Simulation summary

1. RaAgO2 [P4/mmm]: anisotropic Eliashberg theory in r2SCAN superconducting temperature by anisotropic Eliashberg theory in r2SCAN 0.3 K
2. Heusler LuCu$_2$In: anisotropic Eliashberg theory in r2SCAN superconducting temperature by anisotropic Eliashberg theory in r2SCAN 0.0 K
3. ThRh2Ge2 [P4/nmm]: anisotropic Eliashberg theory in r2SCAN superconducting temperature by anisotropic Eliashberg theory in r2SCAN 3.9 K
4. tetragonal LaIrGe [I4$_1$md, tetragonal]: anisotropic Eliashberg theory in r2SCAN superconducting temperature by anisotropic Eliashberg theory in r2SCAN 0.1 K; vs experiment: superconducting temperature 1.64 K (tI12 (LaPtSi))
5. tetragonal LaRu$_2$In$_2$B [P4/mmm, tetragonal]: anisotropic Eliashberg theory in r2SCAN superconducting temperature by anisotropic Eliashberg theory in r2SCAN 0.0 K
6. Ca3AgAl5 [P-3m1]: anisotropic Eliashberg theory in r2SCAN superconducting temperature by anisotropic Eliashberg theory in r2SCAN 0.2 K
7. rhombohedral TbSc$_4$S$_5$ [R-3m, rhombohedral]: anisotropic Eliashberg theory in r2SCAN superconducting temperature by anisotropic Eliashberg theory in r2SCAN 8.1 K
8. C15 LaPt$_2$: anisotropic Eliashberg theory in r2SCAN superconducting temperature by anisotropic Eliashberg theory in r2SCAN 0.0 K; vs experiment: superconducting temperature 0.46 K
9. Th2Re3Al [P63/mmc]: anisotropic Eliashberg theory in r2SCAN superconducting temperature by anisotropic Eliashberg theory in r2SCAN 2.8 K
10. RaBa [Pm-3m]: anisotropic Eliashberg theory in r2SCAN superconducting temperature by anisotropic Eliashberg theory in r2SCAN 0.0 K
11. tetragonal CuTlGa$_3$ [P4/nmm, tetragonal]: anisotropic Eliashberg theory in r2SCAN superconducting temperature by anisotropic Eliashberg theory in r2SCAN 4.6 K
12. Li2Ti4N5 [P-3m1]: anisotropic Eliashberg theory in r2SCAN superconducting temperature by anisotropic Eliashberg theory in r2SCAN 17.2 K